Task: estimate the HSE06@PBE result for AlBN2 [Amm2].
Answer: calculated Eg^dir 4.062 eV

Q: What does WC give for SnSiC2 [P-4m2]?
A: The calculated Eg^dir is 2.019 eV.

Q: What does HSE06@PBE give for GaBiO₃ [P6₃/mmc] (under 3 GPa pressure)?
A: The calculated Eg^dir is 3.006 eV.

Task: estimate the PBE result for CdSnS2 [P3m1] (on the lattice of CdZnS2) (remark: doubtful: the gap is so narrow that the bands may be crossed or inverted).
Answer: calculated Eg^dir 0.354 eV

Task: estimate the AM05 result for GeSi5N8 [Pm] (+0.75% biaxial strain in the (001) plane).
Answer: calculated Eg^dir 3.990 eV

Q: What does PBE give for CdSb [Pbca] (remark: doubtful: the gap is so narrow that the bands may be crossed or inverted)?
A: The calculated Eg^dir is 0.224 eV.

When NiP2 (C2/c) is measured, the optical gap is 0.73 eV (300 K, direct).
Task: estimate the r2SCAN result for monoclinic NiP₂.
Answer: calculated Eg^dir 0.596 eV

In the lab, Ba2BiTaO6 (R-3) shows a band gap of 3.2 eV (film, 40 nm, optical absorption).
Q: What does HSE06@PBE give for cubic Ba2BiTaO6 [Fm-3m]?
A: The calculated Eg^dir is 3.784 eV.

Q: What does HSE06+D3(BJ) give for TiSiO₄ [F4̄3m]?
A: The calculated Eg^dir is 6.123 eV.

Task: estimate the r2SCAN result for SnGeSi₂O₈ [Imm2] (uniaxial strain ∥ [010]: +1.5%, transverse dimensions constant).
Answer: calculated Eg^dir 3.381 eV

Q: What does GW (G0W0@PBE) give for NaCl-type LiH (+3.6% [110]/[001] shear strain)?
A: The calculated Eg^dir is 4.829 eV.

In the lab, unstrained KI (B1 (NaCl-type), Fm-3m) shows a band gap of 6.2 eV.
Task: estimate the HSE06@PBE result for B1 KI ([110] axis strained uniaxially by -0.5%).
Answer: calculated Eg^dir 4.902 eV